First-principles data

| crystal | symmetry | case | functional | conduction-band effective mass [m_e] | experimental value |
|---|---|---|---|---|---|
| cubic ordered Ga0.25Al0.75N | No. 215 | - | r2SCAN | 0.43 | - |
| defect chalcopyrite cadmium gallium selenide | No. 82 | biaxially strained by +1.5% in the (001) plane | r2SCAN | 0.17 | unstrained CdGa2Se4 (I-4): electron mass 0.14 m_e (single crystal, 13 K, analysis of measured exciton spectra) |
| LiNbO3-type zinc metagermanate | No. 161 | - | PBEsol | 0.22 | - |
| Al2NCl | - | sheet | PW91 | 0.65 | - |